Ti2CoGa (No. 123)
functional: r²SCAN
bulk modulus: 144 GPa

chromium sulfur bromide (No. 59)
functional: r²SCAN+rVV10
bulk modulus: 33 GPa
observed: bulk modulus 17.1 GPa (with a fitted pressure derivative of 12.6, at room temperature, by x-ray diffraction under pressure, on a powder)

ScIrGaAl4 (No. 123)
functional: r²SCAN
bulk modulus: 113 GPa

Tm5(BO3)2F9 (C2/c)
functional: r²SCAN
bulk modulus: 139 GPa